First-principles data

crystal  symmetry  experiment  theory  remark  formation energy [eV atom⁻¹]
Rb2ZnCl2Br2  I4/mmm, #139  -  SCAN+rVV10  -  -1.8
InGa4AlNAs5  Cm, #8  -  DFT (PBEsol)  -  -0.3
Sr2LaAl9  R-3m, #166  -  SCAN  doubtful: it includes the strain energy of another functional's geometry  -0.3
Cd2MgS2Te  Imm2  -  HSE06 hybrid DFT  -  -0.9
Zr4PtCu  Cmmm  -  HSE06 hybrid DFT  -  -0.5
Co2SbAsO2  P21, #4  -  DFT (PBEsol)  -  -0.6
Hf2SnPtSe8  P3m1  -  MACE-MPA-0 (machine-learned potential)  doubtful: it includes the strain energy of another functional's geometry  -0.9
BaN2 (barium pernitride)  C2/c, #15  formation enthalpy -172 kJ/mol, or -0.594 eV/atom  DFT-LDA  doubtful: it includes the strain energy of another functional's geometry  -0.8
NiPdIn4  P4/mmm  -  r2SCAN+rVV10  -  -0.3
Au4InSn3  Pmm2, #25  -  DFT-LDA  -  -0.1
CoPd5GeSi2  Amm2, #38  -  AM05  doubtful: it includes the strain energy of another functional's geometry  -0.6
CdSiPAs  I212121, #24  -  r2SCAN meta-GGA  -  -0.2
Sn4Se3S  Cm, #8  -  BEEF-vdW  -  -0.4
wurtzite boron phosphide  -  BP (F-43m): formation enthalpy -115 kJ/mol (give or take 0.024, from β-rhombohedral boron and white phosphorus, at 298 K, by fluorine combustion calorimetry)  DFT-LDA  -  -0.4
Ti2TaGe3  P2/m, #10  -  DFT (PBEsol)  -  -0.3
Rb2SiCl6  Fm-3m, #225  -  N12  -  -1.5
HfTiMn4  F-43m  -  PET-OMat-S (machine-learned potential)  -  -0.3
TaTiNb4Si4  P4/m  -  MS2  -  -0.7
Mg2Zn4Se5Te  P3m1, #156  -  r2SCAN+SOC  -  -1.0
Na2HOCl  P21/m, #11  -  DFT-LDA  doubtful: it includes the strain energy of another functional's geometry  -1.7
HfCuCd  P4/nmm, #129  -  SevenNet-l3i5 (machine-learned potential)  -  0.1
Sr2BaCd  P4mm, #99  -  MS1  -  -0.2
Sn3Si3N8  R-3m, #166  -  HSE06 hybrid DFT  -  -0.3
MgZn2S2Se  Imm2, #44  -  r2SCAN meta-GGA  -  -1.1